Simulation summary

crystal	symmetry	system	measured	method	remark	cell volume per atom [Å^3/atom]
Sr2SnSb2	Immm	-	-	r2SCAN	-	32.8
monoclinic O2Zr	No. 14	-	volume 11.70 Å³/atom (diffraction)	PBEsol	-	11.6
Hg3Se3Te4Zn4	No. 160	-	-	Stillinger-Weber (force field)	-	27.7
LiLa2FeO6	R-3	-3% biaxial strain in the (11-20) plane	-	PBEsol	not the ground state	10.6